How well do first-principles methods describe Ga-1212 (Sr2YCu2GaO7)?

Volume. Calculations give 12.91 Å³/atom with DFT-r2SCAN. Measurements give 12.97 Å³/atom (diffraction).

Density. Calculations give 5.67 g/cm³ with DFT-r2SCAN. In the lab it is 5.678 g/cm³ (single crystal, 153 K, X-ray density, single-crystal X-ray diffraction).